Simulation summary

formula, symmetry, case, method, result, experiment
WO3, P63, -, r2SCAN meta-GGA, atomic volume 15 Å³/atom, WO3 (P21/c): volume = 13.22 Å³/atom (diffraction)
LiCa2Mn2P3, Cmcm, -, r2SCAN meta-GGA, theoretical electronic band gap 0.9 eV, -
MnPdZn, Pnma, -, r2SCAN meta-GGA, net magnetic moment μ 0.0 μB per atom, -
VZnC, P21/m, -, r2SCAN meta-GGA, atomic volume 11 Å³/atom, -
FePtSi2, Pmn21, "double counting: fixed, bands: pbesol, kelvin: 600", "PBEsol+DMFT at 600 K with a fixed double counting, paramagnetic", "gap in the paramagnetic DMFT spectral function 0.0 eV; DMFT mass renormalization 2.30; coefficient of the T-linear electronic heat capacity per formula unit in DMFT 24.1 mJ/(mol K²); maximum persistent local moment μ_loc (one Cartesian component, paramagnetic DMFT) 0.80 Bohr magnetons; largest unscreened (instantaneous) local moment along one axis within DMFT 1.80 Bohr magnetons", -
Bi2CuInO6, P-1, -, "PET-MAD, harmonic, on a structure that the potential relaxed and DFT didn't", "frequency of the softest zone-centre optic mode with a machine-learning interatomic potential (negative when imaginary) 68 1/cm; highest Γ-point phonon frequency without LO-TO splitting (machine-learning potential) 610 1/cm; phonon ω_min over cell-doubling q (ML potential, < 0 if imaginary) 43 1/cm; largest imaginary phonon frequency from a machine-learning potential (given as negative, 0 if none) 0 1/cm; upper limit of the phonon spectrum predicted by an ML potential 634 1/cm; first moment of the normalised phonon DOS from a machine-learned potential 284 1/cm", -
Ba3FeTiN4, C2/c, -, r2SCAN meta-GGA, theoretical electronic band gap 1.2 eV, -
Ti6NbGa, Amm2, -, DFT (PBEsol), G-modulus 38.7 GPa; tensile modulus 105 GPa, -